DFT results

rock-salt LaN in Fm-3m | PBEsol | bulk modulus: 129 GPa [expt.: bulk modulus 135 GPa (rocksalt (B1), powder, 300 K, high-pressure XRD)]